A neutral missing Cl atom (VCl) in CsMnBiCl$_{6}$ [P312, #149] (27-atom cell) was studied in r2SCAN, where its average outward relaxation of the first-neighbor shell around the defect equals 0.048 angstrom and its largest atomic shift in the host crystal equals 0.453 angstrom.
Ir2Al8Ge [C2/m] was studied in PBEsol, where its D(E) averaged from about 0.4 eV below to about 0.4 eV above E$_{F}$ equals 0.249 states/eV per atom, its modulus of rigidity (Hill average) equals 76.55 GPa, its VRH-averaged elastic modulus E equals 192.6 GPa and its Poisson's ratio from the Hill-averaged bulk and shear moduli equals 0.258.
Sb substituting for Zn in Hg2Zn2SeTe3 [P-4m2] (1 in 8) was studied in PBEsol (remark: doubtful), where its energy of substitution equals 1.94 eV.
A neutral missing C atom (VC) (next to 3 Nb and 3 Ti) in Ti$_{2}$WNb$_{2}$C$_{5}$ [R3m, #160] (40-atom cell) was studied in r2SCAN, where its D(E) averaged from about 0.4 eV below to about 0.4 eV above E$_{F}$ equals 0.294 states/eV per atom.
Mo$_{2}$Ir$_{5}$Pt [Amm2, #38] was studied in r2SCAN, where its D(E) averaged from about 0.4 eV below to about 0.4 eV above E$_{F}$ equals 0.709 states/eV per atom.
Neutral interstitial In (In$_{\mathrm{i}}$) in Rh$_{3}$In$_{4}$ [R$\bar{3}$m, #166] (28-atom cell, Rh-rich) was studied in r2SCAN, where its defect formation enthalpy ΔH$_{f}$ equals 1.85 eV.
Within HSE06, the (10-10) surface of TiCu2 [P63/mmc] (4.2 Å film) (remark: doubtful: it includes the strain energy of another functional's geometry) is found to have a surface energy γ of 1.71 J m⁻².
Within r2SCAN-L, a neutral Mo vacancy (site 2 of 3) in Ta2Mo3CrC6 [P3m1] (48-atom cell) is found to have a D(E) averaged from about 0.4 eV below to about 0.4 eV above E$_{F}$ of 0.482 states/eV per atom.
Within HSEsol, the (10-10) surface of La6RhCo2 [P-31m] (12.1 Å film) (remark: doubtful: it includes the strain energy of another functional's geometry) is found to have a surface energy γ of 0.99 J m⁻².
Within HSE06, InGa$_{4}$AsSb$_{4}$(100) [Imm2, #44] (4.3 Å film) is found to have a mean distance to the closest neighbouring atom of 2.557 angstrom, a distance between the top and bottom atomic planes of the slab of 3.212 angstrom and a closest atom–atom distance of 2.444 angstrom.
A sheet of 3R-WS$_{2}$ (1 layer) was studied in r2SCAN+D3(BJ), where its calculated direct gap E$_{g}$,dir equals 1.968 eV. In the lab, bulk WS2 (3R, R3m) shows a smallest direct gap of 2.06 eV (77 K, A exciton transition energy, exciton binding not added).
Within PBEsol0, a substitutional Ag impurity at the Cu site (AgCu) in YCuSTe [R$\bar{3}$m, #166] (25% Ag) is found to have a calculated largest E$_{g}$ near the Fermi energy of 2.678 eV and a calculated gap between the highest occupied and lowest unoccupied levels of 2.678 eV.
The (010) surface of CaMg2Rh [Pnma] (3.9 Å film) was studied in PBEsol, where its calculated E$_{g}$ equals 0.00 eV.
The (001) surface of SnS [P4/nmm] (23.0 Å film) was studied in optB86b-vdW, where its calculated direct gap E$_{g}$,dir equals 0.646 eV. When bulk SnS (alpha-SnS, orthorhombic Pnma) is measured, the smallest direct gap is 1.3 eV (single crystal, 300 K, spectroscopic ellipsometry).
Within HSE06, Zr$_{2}$MoN$_{3}$(100) [C2/m, #12] (5.7 Å film) is found to have a D(E) averaged from about 0.2 eV below to about 0.2 eV above E$_{F}$ of 0.203 states/eV per atom.
Within AM05, a (110) film of MnFe$_{2}$Ge (about 8 Å thick, with Co for the outermost Fe) is found to have a D(E) averaged from about 0.2 eV below to about 0.2 eV above E$_{F}$ of 0.978 states/eV per atom, a spin polarization near E$_{F}$ of -27.00 % and a largest atomic spin magnetic moment of 3.143 μ_B.